Simulation summary

DFT (r2SCAN) run on ZrSi₂ in Fddd, orthorhombic finished: volume = 16.6 Å³/atom [lab value: ZrSi2 (Cmcm): volume = 16.71 Å³/atom (diffraction)]
r2SCAN+rVV10 run on KNa2Cu3P2 in R-3m finished: volume = 19.1 Å³/atom
DFT (r2SCAN) run on Y₄GaGe₂ in I4̄2d, tetragonal finished: volume = 24.9 Å³/atom
DFT (r2SCAN) run on TiMnGe in Pnma finished: volume = 15.1 Å³/atom
r2SCAN+rVV10 run on NaVN₂ in R3̄m, rhombohedral finished: volume = 10.1 Å³/atom
DFT (r2SCAN) run on CoSc(BO₃)₂ in R3̄, rhombohedral finished: volume = 8.9 Å³/atom
DFT (r2SCAN) run on Nb₂IrPt₂Sn₃ in Imm2, orthorhombic finished: volume = 22.5 Å³/atom
DFT-PBEsol run on Li₇Sc₇Al₆ in P4/mmm, tetragonal finished: volume = 19.3 Å³/atom
DFT (r2SCAN) run on rhombohedral PbZrO₃ in R3c, rhombohedral finished: volume = 14.6 Å³/atom [lab value: PbZrO3 (Pbam): volume = 14.25 Å³/atom (300 K, diffraction)]
DFT (r2SCAN) run on CuAuS in Cmme, orthorhombic finished: volume = 20.8 Å³/atom
DFT (r2SCAN) run on LiLa₄AgO₈ in Cmmm, orthorhombic finished: volume = 14.7 Å³/atom
DFT (r2SCAN) run on NaSrSb in P-62m finished: volume = 31.9 Å³/atom
DFT-PBEsol run on Ra₂Ba₄O in C222, orthorhombic finished: volume = 55.0 Å³/atom
hybrid DFT (HSE06) run on Cs₂CdO₂ in I4/mmm, tetragonal finished: volume = 28.9 Å³/atom
DFT-PBEsol run on LaIrCd₂ in Cmcm, orthorhombic finished: volume = 22.1 Å³/atom
DFT-PBEsol run on Li₂SnBi in P4/mmm, tetragonal finished: volume = 21.9 Å³/atom
DFT (r2SCAN) run on Li₂LaSn in Fm3̄m, cubic finished: volume = 21.7 Å³/atom
DFT (r2SCAN) run on RbKTa₂O₆ in Cm, monoclinic finished: volume = 13.0 Å³/atom
DFT (r2SCAN) run on Li₂ZnSi in P6₃/mmc, hexagonal finished: volume = 15.6 Å³/atom [lab value: Li2ZnSi (P-3m1): volume = 16.06 Å³/atom (diffraction)]
r2SCAN+rVV10 run on CaSnTe2 in R-3m finished: volume = 32.4 Å³/atom
DFT (r2SCAN) run on GeB4O7 in Pmn21 finished: volume = 8.3 Å³/atom
r2SCAN+rVV10 run on AgHg₂SbF₆ in P3̄1m, trigonal finished: volume = 15.6 Å³/atom
DFT (r2SCAN) run on TlNi₂S₂ in I4/mmm, tetragonal finished: volume = 18.3 Å³/atom [lab value: volume = 18.36 Å³/atom (diffraction)]
DFT (r2SCAN) run on KBeB₃N₄ in Pmm2, orthorhombic finished: volume = 13.5 Å³/atom
r2SCAN+rVV10 run on CsAgMgTe₂ in I4̄m2, tetragonal finished: volume = 32.9 Å³/atom
DFT (r2SCAN) run on Y2Pt2In in P4/mbm finished: volume = 22.0 Å³/atom
DFT (r2SCAN) run on Th2AsS in P4/mmm finished: volume = 25.4 Å³/atom
DFT (r2SCAN) run on L10 TiGa finished: volume = 15.4 Å³/atom
DFT (r2SCAN) run on PbOs2O4N2 in C2/m finished: volume = 13.7 Å³/atom
DFT (r2SCAN) run on chalcopyrite AgAlTe₂ finished: volume = 30.7 Å³/atom [lab value: volume = 29.31 Å³/atom (diffraction)]
DFT-PBEsol run on PdHg₂ in Fm3̄m, cubic finished: volume = 21.4 Å³/atom
DFT (r2SCAN) run on Ca2MgAsN in Ima2 finished: volume = 19.1 Å³/atom